Computed values

monoclinic Al1 Ga3 In2 P6 (space group Cm) / PBE / ΔE_f: -0.37 eV atom⁻¹
demicheleite-(Cl) (BiSCl) (space group Pnma) / r²SCAN+D3(BJ) / ΔE_f: -0.84 eV atom⁻¹; vs measured: formation enthalpy -207.5 kJ/mol (powder, 298 K, decomposition pressure measurements)
C14 Laves phase KAu2 / PBE / ΔE_f: -0.30 eV atom⁻¹
hexagonal Ge1 Pd6 Si2 (space group P-6) / PBEsol / ΔE_f: -0.72 eV atom⁻¹
orthorhombic Ba1 O6 Sr1 Ti1 Zr1 (space group Pmmm) / optB88-vdW (remark: doubtful: it includes the strain energy of another functional's geometry) / ΔE_f: -3.62 eV atom⁻¹
monoclinic As1 Ga5 N2 P1 Sb1 (space group Cm) / PW91 (remark: doubtful: it includes the strain energy of another functional's geometry) / ΔE_f: -0.12 eV atom⁻¹
rhombohedral Bi1 Sb1 Se1 Te2 (space group R3m), freestanding sheet, 1L / LDA (remark: doubtful: it includes the strain energy of another functional's geometry) / ΔE_f: -0.17 eV atom⁻¹
monoclinic Lu1 O3 Y1 (space group Cm) / r2SCAN / ΔE_f: -3.81 eV atom⁻¹
rhombohedral Pb4 S1 Se1 Te2 (space group R3m) / LAK (remark: doubtful: it includes the strain energy of another functional's geometry) / ΔE_f: -0.52 eV atom⁻¹
KNaTaNbO6 (space group Pmm2) / vdW-DF2 (remark: doubtful: it includes the strain energy of another functional's geometry) / ΔE_f: -2.95 eV atom⁻¹
GaB2P3 (space group Cmc21) / PBE+D3 (remark: doubtful: it includes the strain energy of another functional's geometry) / ΔE_f: -0.31 eV atom⁻¹
trigonal ordered Sn0.25Ge0.375Si0.375 (space group P3m1) / r2SCAN / ΔE_f: 0.10 eV atom⁻¹
tetragonal NaTaO3 (space group P4/mbm) / PBE (remark: doubtful: it includes the strain energy of another functional's geometry) / ΔE_f: -2.72 eV atom⁻¹; vs measured: NaTaO3 (orthorhombic perovskite, Pnma): formation enthalpy -1378 kJ/mol (powder, 298 K, oxide melt solution calorimetry with thermochemical cycle)
ScAlO3 (space group R-3c) / PBE / ΔE_f: -3.15 eV atom⁻¹
rhombohedral Ge1 O6 Sn1 Zn2 (space group R3) / LDA (remark: doubtful: it includes the strain energy of another functional's geometry) / ΔE_f: -1.86 eV atom⁻¹
InSbSe3 (space group R3m) / vdW-DF-cx / ΔE_f: -0.39 eV atom⁻¹
AgLiS (space group Cmcm) / PET-MAD-S 1.6 (machine-learned potential) / ΔE_f: -0.75 eV atom⁻¹
monoclinic C3 In6 S1 Te2 (space group Cm) / r²SCAN+D3(BJ) (remark: doubtful: it includes the strain energy of another functional's geometry) / ΔE_f: 0.28 eV atom⁻¹
monoclinic Ge1 N8 Si3 Sn1 Zr1 (space group Pm) / PW91 / ΔE_f: -0.70 eV atom⁻¹
orthorhombic Cd2 S2 Se1 Zn1 (space group Imm2) / PBE (remark: doubtful: it includes the strain energy of another functional's geometry) / ΔE_f: -0.66 eV atom⁻¹
hexagonal In1 N3 Sr3 (space group P63/m) / PBEsol / ΔE_f: -0.55 eV atom⁻¹
ZnCd3SSeTe2 (space group Pmm2) / MACE-MPA-0 (machine-learned potential) / ΔE_f: -0.55 eV atom⁻¹
monoclinic Hf1 Se4 Te2 Ti1 Zr1 (space group Cm) / rev-vdW-DF2 / ΔE_f: -1.16 eV atom⁻¹
TaMo2N3 (space group Pmm2) / MACE-MPA-0 (machine-learned potential) / ΔE_f: -0.60 eV atom⁻¹
rhombohedral La1 O6 Sc2 Y1 (space group R3) / SevenNet-0 (machine-learned potential) / ΔE_f: -3.43 eV atom⁻¹
rhombohedral Fe1 Ni4 Pt2 (space group R-3m) / SevenNet-l3i5 (machine-learned potential) / ΔE_f: 0.06 eV atom⁻¹
Nb2 Pd1 S3 Se3, freestanding sheet / r2SCAN (remark: doubtful: it includes the strain energy of another functional's geometry) / ΔE_f: -0.88 eV atom⁻¹
tetragonal Ba1 Hf2 O6 Sr1 (space group P4/mmm) / r2SCAN (remark: doubtful) / ΔE_f: -3.63 eV atom⁻¹
WMo3Te3S2Se3 (space group Pm) / LDA (remark: doubtful: it includes the strain energy of another functional's geometry) / ΔE_f: -0.60 eV atom⁻¹
tetragonal B1 O4 Sb1 (space group I-4) / r2SCAN / ΔE_f: -1.78 eV atom⁻¹
orthorhombic ordered In0.5Sc0.5N (space group Pmmn) / LDA / ΔE_f: -1.14 eV atom⁻¹
vulcanite (CuTe) (space group Pmmn) / PBE+D3(BJ) / ΔE_f: -0.02 eV atom⁻¹; vs measured: formation enthalpy -23.6 kJ/mol (powder, 298 K, emf)